First-principles data

1. PtCu3Al3 in R3m: r²SCAN average volume per atom 13.8 Å³ per atom
2. wolframite-type iron(III) niobate, (001) biaxial strain, ε = +2%: GGA-PBEsol average volume per atom 11.0 Å³ per atom [measured: unstrained FeNbO4 (P2/c): volume 10.82 Å³/atom (diffraction)]
3. BaMgO2 in P4/nmm: r2SCAN0 average volume per atom 14.8 Å³ per atom
4. ScNbMnFe in P4₂/mmc: GGA-PBEsol average volume per atom 14.1 Å³ per atom
5. CaPb2Te3 in Immm, -0.5% uniaxial strain along [010]: GGA-PBEsol average volume per atom 32.6 Å³ per atom
6. CrSn₄C₅ in P3m1: PET-OMat-S (machine-learned potential) average volume per atom 15.4 Å³ per atom
7. CaLa₂TiP₄ in P2/m: GGA-PBEsol average volume per atom 22.4 Å³ per atom
8. CsSnBiBr₆ in P312: HSE average volume per atom 45.1 Å³ per atom